Benchmark for C4H12Cl4S2Zr (Cc)

Volume
- expt.: 14.42 Å³/atom (120 K, diffraction)
- calculated, r2SCAN+rVV10: 14.06 Å³/atom